{"formula": "orthorhombic Al3Sr2", "sg": "Fdd2", "xc": "r2SCAN+D3(BJ)+SOC", "volume [Å³ per atom]": 27.4}
{"formula": "tetragonal Ac2SeSCl2", "sg": "P-4m2", "xc": "SevenNet-l3i5 (machine-learned potential)", "volume [Å³ per atom]": 31.4}
{"formula": "tetragonal SnGaCa2", "sg": "P4/mmm", "xc": "DFT (LDA)", "volume [Å³ per atom]": 24.7}
{"formula": "monoclinic RuNi3Nb8", "sg": "C2/m", "xc": "DFT-r2SCAN", "volume [Å³ per atom]": 15.8}
{"formula": "Pd2GeSb", "sg": "Pmc21", "xc": "SOGGA11", "volume [Å³ per atom]": 18.8}
{"formula": "orthorhombic ordered Hg0.5Mg0.5Se", "sg": "Pmc2_1", "xc": "DFT-r2SCAN", "volume [Å³ per atom]": 27.9}
{"formula": "orthorhombic KS (dipotassium disulfide)", "sg": "Immm", "xc": "MACE-MPA-0 (machine-learned potential)", "volume [Å³ per atom]": 33.8}
{"formula": "rhombohedral GaCdF6", "sg": "R-3", "xc": "DFT-PBEsol", "volume [Å³ per atom]": 13.4}
{"formula": "rhombohedral Al3Y4N7", "sg": "R3m", "xc": "DFT-PBEsol", "volume [Å³ per atom]": 11.7}
{"formula": "cubic SnCuAuMg", "sg": "F-43m", "xc": "HSE03", "volume [Å³ per atom]": 18.0}
{"formula": "trigonal HfY2As3", "sg": "P-3m1", "xc": "AM05", "volume [Å³ per atom]": 22.0}
{"formula": "orthorhombic Au3Ba2Si", "sg": "Pmm2", "xc": "DFT-r2SCAN", "volume [Å³ per atom]": 27.9}
{"formula": "trigonal Mg2SiO4 (dimagnesium silicate)", "sg": "P-3m1", "case": "under biaxial strain of +0.5% in the (0001) plane", "xc": "PET-OMat-S (machine-learned potential)", "volume [Å³ per atom]": 10.9, "experimental value": "unstrained Mg2SiO4 (Pnma): volume 10.37 Å³/atom (diffraction)"}
{"formula": "tetragonal PtNiIr10", "sg": "I4/mmm", "xc": "vdW-DF-cx", "volume [Å³ per atom]": 14.0}
{"formula": "tetragonal ZnMgLi2As2", "sg": "P-4m2", "xc": "LC-ωPBE", "volume [Å³ per atom]": 17.7}
{"formula": "trigonal LiCsTeCl6", "sg": "P312", "case": "pressurized to 4 GPa", "xc": "PET-MAD-S 1.6 (machine-learned potential)", "volume [Å³ per atom]": 27.1}